DFT results

Crystal, Symmetry, Case, Method, Result, measured
As2Te3, -, "ultrathin sheet, +1.2% biaxial strain in its plane", HSE06@PBE, calculated bandgap 0.85 eV, -
SnPbTe2, No. 166, -, r2SCAN, calculated bandgap 0.49 eV, -
GeSe, -, ultrathin sheet, rVV10, directionally averaged hole effective mass (harmonic mean) 0.246 mₑ, -
Ba2TiVO6, P4/mmm, -, r2SCAN, magnetic moment 0.10 μB per atom, -
WC-type TaC, -, -, SevenNet-0 (machine-learned potential), modulus of rigidity (Hill average) 108.4 GPa; E_Hill 287.9 GPa; ΔE (vs. P-62m phase) -30.78 meV per atom, "TaC (Fm-3m): shear modulus 216 GPa (room-temperature experiment of Brown et al. 1966), Young's modulus 560 GPa"
Mg4FeGaO7, No. 194, -, PBE+U, magnetic moment 0.39 μB per atom, -
Ta3MoS7Se, No. 156, -, r2SCAN+SOC, calculated bandgap 0.00 eV, -
MgZn2In2O6, No. 160, "+2.4% biaxial strain in the (0001) plane, other dimensions held", PBE, calculated lowest direct band-gap energy E_dir 0.857 eV, -
hexagonal ZnTe, No. 186, -, PBEsol, modulus of rigidity (Hill average) 23.67 GPa; E_Hill 61.35 GPa; elastic modulus C11 84.34 GPa; elastic modulus C12 37.38 GPa; elastic modulus C13 27.19 GPa, "ZnTe (F-43m): shear modulus 23.4 GPa, Young's modulus 61.1 GPa"
AuSiAs, No. 216, on the lattice of NiSiAs, MACE-MPA-0 (machine-learned potential), lowest zone-center optical phonon frequency (negative if imaginary) 215.1 1/cm, -
InGa2Al2As5, Cm, +1% biaxial strain in the (001) plane, PBE, volume 25.0 Å^3/atom, -
ordered Hg0.5Zn0.5S0.75Se0.25, No. 156, -, PBEsol, K0 64 GPa, -